Simulation summary

With WC, we obtain for SnSrLi2Se4 in I-42m, No. 121 a formation energy of -1.21 eV per atom. With HSE06 hybrid DFT, we obtain for ZnZrMg in P4/nmm, No. 129 a lowest optical phonon at the zone centre (negative if imaginary) of 82.67 cm⁻¹. With r2SCAN meta-GGA, we obtain for CdAgAsS4 in I-4, No. 82 a volume of 25.4 Å³ per atom. Calculations on AlAgGeO4 in I-4, No. 82 ((001) in-plane biaxial strain of -2.4%) with HLE17 (remark: doubtful) yield a hole mass (harmonic mean over directions) of 4.007 m_e. Calculations on AgCd2AlS4 in I-42m with HSE06 hybrid DFT yield a bulk modulus of 62 GPa. Calculations on Al2PtRhFe2Ti2 in P-4m2, No. 115 with GGA-PBEsol (remark: doubtful) yield a density of states within about 0.2 eV of the Fermi level of 0.399 states/eV per atom, a spin polarisation near the Fermi level of 3.63 % and a largest spin moment on one atom of 0.890 μB. With GGA-PBEsol, we obtain for WIn6O12 in R-3, No. 148 ((11-20) in-plane biaxial strain of +1.5%) a computed smallest direct gap of 1.983 eV. Calculations on AlCr3 in Pm-3n, No. 223 with SevenNet-0 (machine-learned potential) yield a formation energy of -0.19 eV per atom. With SevenNet-l3i5 (machine-learned potential), we obtain for GeO2 (germanium oxide) in C2/m, No. 12 a volume of 22.1 Å³ per atom. Measurements on GeO2 (P42/mnm) find a volume of 9.26 Å³/atom (diffraction). Calculations on CuNa5N2 in I4/mmm, No. 139 (external pressure of 4 GPa) with GGA-PBEsol yield a computed band gap of 0.00 eV. Calculations on BiTaLi2Se6 in R-3, No. 148 with r2SCAN meta-GGA yield a formation energy of -0.65 eV per atom. With GGA-PBEsol, we obtain for hexagonal Al4SiC4 (-2% [0001] uniaxial strain) an energy relative to the unstrained cell of 5.470 meV/atom and a uniaxial stress, positive in tension of -7.812 GPa. With HSE06+D3(BJ), we obtain for SnPt4S4Se6 in P3m1 a computed smallest direct gap of 1.164 eV. Calculations on ordered PbSe0.5S0.5 in P4/mmm, No. 123 with AM05 yield a volume of 27.4 Å³ per atom. With MACE-MPA-0 (machine-learned potential), we obtain for Mn6SSeTe4 in P3m1, No. 156 a lowest optical phonon at the zone centre (negative if imaginary) of 21.68 cm⁻¹. With EAM (force field), we obtain for Pt3Ni5 in I-4m2 a bulk modulus of 206 GPa.